Computed values

Task: estimate the PBE0 result for FeCaSi₂O₆ (C2/c).
Answer: elastic tensor component C33 258 GPa, elastic tensor component C44 66.8 GPa and elastic tensor component C66 22.6 GPa

Task: estimate the r2SCAN result for orthorhombic europium trifluoride.
Answer: magnetization M 1.50 μB per atom

Q: What does r2SCAN with independent particles and r2SCAN's gap, at 589 nm give for β-lithium gallium oxide (with r2SCAN cell and atomic positions)?
A: The refractive index is 1.81 and the Δn is 0.0152.
Experiment gives it a refractive index of 1.7311 (single crystal, at 620 nm, least principal value).

Task: estimate the r2SCAN result for Al2SiO4(OH)2 (Pnma).
Answer: mean atomic volume 8.1 Å³ per atom

Task: estimate the r2SCAN+rVV10, corrected for spin-orbit coupling result for c-trihafnium tetranitride.
Answer: calculated E_g^dir 1.23 eV
In experiments on it, the band gap is 2.05 eV (soft X-ray absorption and emission spectroscopy).

Task: estimate the SCAN result for tetragonal lanthanum oxide chloride.
Answer: unit-cell parameter a 4.102 angstrom and c 6.929 angstrom
As measured, it has a = 4.119, c = 6.883 Å.

Task: estimate the LAK result for rhombohedral tetraboron carbide.
Answer: elastic tensor component C33 558 GPa, elastic tensor component C44 163 GPa and elastic tensor component C66 216 GPa

Q: What does r2SCAN with its own U and V give for NiNb2O6 (Pbcn) (on the r2SCAN+U structure)?
A: The site-resolved spin magnetic moment of Ni is 1.77 μB.

Q: What does r2SCAN+D3 give for LiEuPSe4 (Ama2)?
A: The unit-cell parameter a is 9.740 angstrom, the lattice constant b is 9.829 angstrom and the c is 7.322 angstrom.
In experiments on LiEuPSe4 (Ama2), a = 10.559, b = 10.415, c = 6.492 Å (crystal structure refinement, on the paper's own axes).

Task: estimate the rev-vdW-DF2 result for BaCuSeF (P4/nmm).
Answer: unit-cell parameter a 4.226 angstrom and c 9.080 angstrom
As measured, BaCuSeF (P4/nmm) has a = 4.239, c = 9.122 Å.

Task: estimate the optB88-vdW result for aluminium antimonide.
Answer: bulk modulus B 50 GPa
Experimentally, it has a bulk modulus of 58 GPa (zincblende).

Task: estimate the PBE result for diantimony trioxide (Fd3̄m).
Answer: formation energy -1.27 eV per atom
Experimentally, it has a formation enthalpy of -1423.2 kJ/mol for Sb4O6 (cubic, 298 K).

Q: What does MS2 give for ferruccite (NaBF4) (Cmcm)?
A: The formation energy is -2.91 eV per atom.
Experiment gives it a formation enthalpy of -1844.7 kJ/mol (298 K).

Q: What does DD-r2SCANH with spin-orbit coupling give for ScSI (Pmmn) (on the r2SCAN+rVV10 structure)?
A: The calculated E_g^dir is 3.04 eV.

Task: estimate the optB86b-vdW result for zinc-blende cuprous iodide.
Answer: bulk modulus B 44 GPa
Experimentally, it has a bulk modulus of 36.6 GPa (powder, high-pressure neutron diffraction).

Task: estimate the r2SCAN result for BeI2 (I41/acd).
Answer: formation energy -0.67 eV per atom
When BeI2 (phase not stated) is measured, the formation enthalpy is -189 kJ/mol, or -0.653 eV/atom (298 K).